{"compound": "VNb2TaO8", "space_group": "P2/m", "method": "DFT (PBE)", "cell length a [Å]": 4.837, "cell parameter along the c axis [Å]": 9.693, "ρ [g cm⁻³]": 6.449, "avg. NN distance rNN [Å]": 1.974, "conventional-cell β [degrees]": 90.03}
{"compound": "ZrSnSe4", "system": "sheet, +1% uniaxial strain in its plane, at right angles to a shortest lattice vector", "method": "DFT (PBEsol)", "cell length a [Å]": 3.700, "lattice constant b [Å]": 6.766, "avg. NN distance rNN [Å]": 2.684, "vertical height h between the lowest and highest atoms [Å]": 3.186, "min. Zr–1NN distance [Å]": 2.674, "longest Zr–neighbour distance in the first coordination sphere [Å]": 2.723}
{"compound": "monoclinic YNbO4", "system": "-1.6% uniaxial strain along [100]", "method": "DFT (PBEsol)", "cell length a [Å]": 6.884, "lattice constant b [Å]": 10.94, "cell parameter along the c axis [Å]": 5.035, "ρ [g cm⁻³]": 5.659, "avg. NN distance rNN [Å]": 1.951, "min. O–1NN distance [Å]": 1.853, "observed": "YNbO4 (C2/c): a = 7.645, b = 10.999, c = 5.317 Å (structure refinement by Weitzel & Schröcke, on the paper's own axes); unstrained YNbO4 (C2/c): density 5.52 g/cm³"}
{"compound": "ordered GaAs0.8Sb0.2", "space_group": "Cm", "system": "-1.5% uniaxial strain along [010]", "method": "DFT (PBEsol)", "cell length a [Å]": 13.49, "lattice constant b [Å]": 4.012, "cell parameter along the c axis [Å]": 9.978, "ρ [g cm⁻³]": 5.428, "avg. NN distance rNN [Å]": 2.462, "min. Sb–1NN distance [Å]": 2.580}
{"compound": "PbZnTe2", "space_group": "P-6m2", "system": "at 1 GPa", "method": "PBE+D3(BJ)", "cell length a [Å]": 4.282, "cell parameter along the c axis [Å]": 17.38, "ρ [g cm⁻³]": 6.351, "avg. NN distance rNN [Å]": 2.780, "min. Zn–1NN distance [Å]": 2.559, "longest Zn–neighbour distance in the first coordination sphere [Å]": 2.559}
{"compound": "ordered WS1.5Te0.5", "space_group": "P3m1", "system": "-1.2% uniaxial strain along [1-100]", "method": "PBE+D3(BJ)", "cell length a [Å]": 3.207, "cell parameter along the c axis [Å]": 12.55, "ρ [g cm⁻³]": 8.729, "avg. NN distance rNN [Å]": 2.457, "min. W–1NN distance [Å]": 2.398, "longest W–neighbour distance in the first coordination sphere [Å]": 2.711}
{"compound": "Mn2Fe2PdNi3", "space_group": "Pmmm", "system": "-1.5% uniaxial strain along [010]", "method": "DFT (PBE)", "cell length a [Å]": 3.565, "lattice constant b [Å]": 3.719, "cell parameter along the c axis [Å]": 7.501, "ρ [g cm⁻³]": 8.417, "avg. NN distance rNN [Å]": 2.546, "min. Ni–1NN distance [Å]": 2.526}
{"compound": "wurtzite MgTe", "method": "DFT (PBEsol)", "cell length a [Å]": 4.561, "cell parameter along the c axis [Å]": 7.412, "ρ [g cm⁻³]": 3.778, "avg. NN distance rNN [Å]": 2.787, "observed": "a = 4.529 Å (wurtzite), density 3.86 g/cm³ (hexagonal)"}
{"compound": "Cu3VI6O18", "space_group": "P-1", "method": "PBE+U", "cell length a [Å]": 6.799, "lattice constant b [Å]": 6.955, "cell parameter along the c axis [Å]": 9.900}
{"compound": "Ba2PbZr3O9", "space_group": "P4/mmm", "system": "at 10 GPa", "method": "DFT (PBEsol)", "cell length a [Å]": 4.094, "cell parameter along the c axis [Å]": 12.28, "ρ [g cm⁻³]": 7.259, "avg. NN distance rNN [Å]": 2.213, "min. Zr–1NN distance [Å]": 2.025, "longest Zr–neighbour distance in the first coordination sphere [Å]": 2.058}
{"compound": "HfTaMoC3", "space_group": "C2/c", "system": "+1% uniaxial strain along [010]", "method": "DFT (PBE)", "cell length a [Å]": 5.498, "lattice constant b [Å]": 9.618, "cell parameter along the c axis [Å]": 5.487, "ρ [g cm⁻³]": 11.94, "avg. NN distance rNN [Å]": 2.224, "min. C–1NN distance [Å]": 2.210}
{"compound": "In3Al3PAs5", "space_group": "P3m1", "system": "-3% biaxial strain in the (0001) plane", "method": "DFT-LDA", "cell length a [Å]": 3.980, "cell parameter along the c axis [Å]": 20.50, "ρ [g cm⁻³]": 4.907, "avg. NN distance rNN [Å]": 2.450, "min. In–1NN distance [Å]": 2.530, "longest In–neighbour distance in the first coordination sphere [Å]": 2.600}
{"compound": "Hf2SnPtS8", "space_group": "P2/m", "system": "-0.8% uniaxial strain along [100]", "method": "PBE+D3(BJ)", "cell length a [Å]": 6.183, "lattice constant b [Å]": 3.611, "cell parameter along the c axis [Å]": 11.23, "ρ [g cm⁻³]": 6.140, "avg. NN distance rNN [Å]": 2.475, "min. Hf–1NN distance [Å]": 2.521}
{"compound": "Sr2HgCrS4", "space_group": "P4/mmm", "method": "DFT (PBEsol)", "cell length a [Å]": 4.530, "cell parameter along the c axis [Å]": 10.42, "ρ [g cm⁻³]": 4.317, "avg. NN distance rNN [Å]": 2.480, "min. Cr–1NN distance [Å]": 2.265, "longest Cr–neighbour distance in the first coordination sphere [Å]": 2.265}
{"compound": "ordered Ta1.5Nb0.5O5", "space_group": "Pmm2", "system": "+2% biaxial strain in the (100) plane", "method": "DFT (PBE)", "cell length a [Å]": 3.845, "lattice constant b [Å]": 7.569, "cell parameter along the c axis [Å]": 6.359, "ρ [g cm⁻³]": 7.140, "avg. NN distance rNN [Å]": 1.944, "min. Nb–1NN distance [Å]": 1.893}
{"compound": "Zr2PtNi", "space_group": "Amm2", "system": "+1.5% biaxial strain in the (001) plane", "method": "DFT (PBEsol)", "cell length a [Å]": 4.198, "lattice constant b [Å]": 3.421, "cell parameter along the c axis [Å]": 9.929, "ρ [g cm⁻³]": 10.16, "avg. NN distance rNN [Å]": 2.693, "min. Ni–1NN distance [Å]": 2.655}
{"compound": "Mg2EuYNi8", "space_group": "R3m", "method": "PBE+U", "cell length a [Å]": 4.974, "cell parameter along the c axis [Å]": 24.37}
{"compound": "MgSc2GeO6", "space_group": "P21/c", "system": "at 10 GPa", "method": "DFT (r2SCAN)", "cell length a [Å]": 4.939, "lattice constant b [Å]": 5.280, "cell parameter along the c axis [Å]": 8.769, "ρ [g cm⁻³]": 4.947, "avg. NN distance rNN [Å]": 1.914, "min. O–1NN distance [Å]": 1.848}
{"compound": "CuBiSCl2", "space_group": "Cmcm", "system": "+1% uniaxial strain along [100]", "method": "PBE+D3(BJ)", "cell length a [Å]": 4.054, "lattice constant b [Å]": 12.47, "cell parameter along the c axis [Å]": 8.445, "ρ [g cm⁻³]": 5.842, "avg. NN distance rNN [Å]": 2.553, "min. Bi–1NN distance [Å]": 2.707, "observed": "CuBiSCl2 (orthorhombic Cmcm): a = 3.978, b = 12.763, c = 8.604 Å (precession-assisted 3D electron diffraction, on the paper's own axes)"}
{"compound": "GeSi6C", "space_group": "Pm", "system": "+2% biaxial strain in the (010) plane", "method": "DFT (PBEsol)", "cell length a [Å]": 6.506, "lattice constant b [Å]": 3.609, "cell parameter along the c axis [Å]": 6.529, "ρ [g cm⁻³]": 2.904, "avg. NN distance rNN [Å]": 2.167, "min. C–1NN distance [Å]": 2.011}
{"compound": "LiLa4CuO8", "space_group": "Cmmm", "method": "DFT-LDA", "cell length a [Å]": 5.177, "lattice constant b [Å]": 12.99, "cell parameter along the c axis [Å]": 5.170, "ρ [g cm⁻³]": 7.200, "avg. NN distance rNN [Å]": 2.107, "min. Cu–1NN distance [Å]": 1.794, "observed": "a = 5.251, b = 13.154, c = 5.252 Å (diffraction, on the paper's own axes)"}
{"compound": "Fe2CoPtNi8", "space_group": "Amm2", "method": "DFT (PBEsol)", "cell length a [Å]": 3.530, "lattice constant b [Å]": 4.980, "cell parameter along the c axis [Å]": 14.97, "ρ [g cm⁻³]": 10.54, "avg. NN distance rNN [Å]": 2.441, "min. Pt–1NN distance [Å]": 2.490}
{"compound": "VMoS5", "space_group": "I4mm", "system": "at 2 GPa", "method": "DFT (PBE)", "cell length a [Å]": 6.219, "cell parameter along the c axis [Å]": 10.63, "ρ [g cm⁻³]": 2.482, "avg. NN distance rNN [Å]": 2.189, "min. S–1NN distance [Å]": 2.120, "longest S–neighbour distance in the first coordination sphere [Å]": 2.287}
{"compound": "Ba3Co2Si4O14", "space_group": "C2", "method": "PBE+U", "cell length a [Å]": 14.87, "lattice constant b [Å]": 8.035, "cell parameter along the c axis [Å]": 5.318, "conventional-cell β [degrees]": 93.80}
{"compound": "Ni4Pt2Si3", "space_group": "Amm2", "system": "+1% uniaxial strain along [010]", "method": "DFT (PBE)", "cell length a [Å]": 3.285, "lattice constant b [Å]": 11.17, "cell parameter along the c axis [Å]": 6.265, "ρ [g cm⁻³]": 10.24, "avg. NN distance rNN [Å]": 2.341, "min. Pt–1NN distance [Å]": 2.353}
{"compound": "Cu2InGaO4", "space_group": "C2/m", "system": "at 5 GPa", "method": "DFT (r2SCAN)", "cell length a [Å]": 11.57, "lattice constant b [Å]": 3.080, "cell parameter along the c axis [Å]": 5.395, "ρ [g cm⁻³]": 6.561, "avg. NN distance rNN [Å]": 1.881, "min. In–1NN distance [Å]": 2.133}
{"compound": "LiCuZr4Sb6", "space_group": "I-42m", "method": "DFT (PBEsol)", "cell length a [Å]": 5.531, "cell parameter along the c axis [Å]": 17.07, "ρ [g cm⁻³]": 7.413, "avg. NN distance rNN [Å]": 2.861, "min. Li–1NN distance [Å]": 2.765, "longest Li–neighbour distance in the first coordination sphere [Å]": 3.052}
{"compound": "Sr2TiRuO6", "space_group": "P4/mmm", "method": "DFT (PBE)", "cell length a [Å]": 3.927, "cell parameter along the c axis [Å]": 7.939, "ρ [g cm⁻³]": 5.698, "avg. NN distance rNN [Å]": 2.120, "min. Sr–1NN distance [Å]": 2.764, "longest Sr–neighbour distance in the first coordination sphere [Å]": 2.820}
{"compound": "ZrCuSi2", "space_group": "P4/nmm", "system": "-1% biaxial strain in the (001) plane", "method": "DFT (PBE)", "cell length a [Å]": 3.673, "cell parameter along the c axis [Å]": 9.170, "ρ [g cm⁻³]": 5.664, "avg. NN distance rNN [Å]": 2.540, "min. Zr–1NN distance [Å]": 2.742, "longest Zr–neighbour distance in the first coordination sphere [Å]": 3.056}
{"compound": "tetragonal perovskite SrHfO3", "system": "-1.5% biaxial strain in the (001) plane", "method": "DFT (PBEsol)", "cell length a [Å]": 5.629, "cell parameter along the c axis [Å]": 8.335, "ρ [g cm⁻³]": 7.902, "avg. NN distance rNN [Å]": 2.160, "min. Sr–1NN distance [Å]": 2.562, "longest Sr–neighbour distance in the first coordination sphere [Å]": 2.814, "observed": "unstrained SrHfO3 (perovskite): density 7.74 g/cm³ (from unit-cell volume)"}
{"compound": "beta-CoSO4", "method": "PBE+U", "cell length a [Å]": 8.673, "lattice constant b [Å]": 6.788, "cell parameter along the c axis [Å]": 4.816, "observed": "a = 8.624, b = 6.715, c = 4.744 Å (diffraction, on the paper's own axes)"}
{"compound": "wurtzite GaAs", "system": "-2.4% biaxial strain in the (0001) plane", "method": "DFT (PBE)", "cell length a [Å]": 3.953, "cell parameter along the c axis [Å]": 6.730, "ρ [g cm⁻³]": 5.276, "avg. NN distance rNN [Å]": 2.445, "min. Ga–1NN distance [Å]": 2.445, "longest Ga–neighbour distance in the first coordination sphere [Å]": 2.488, "observed": "unstrained GaAs (F-43m): density 5.32 g/cm³ (semi-insulating); unstrained GaAs (P63mc): a = 3.989, c = 6.564 Å (powder)"}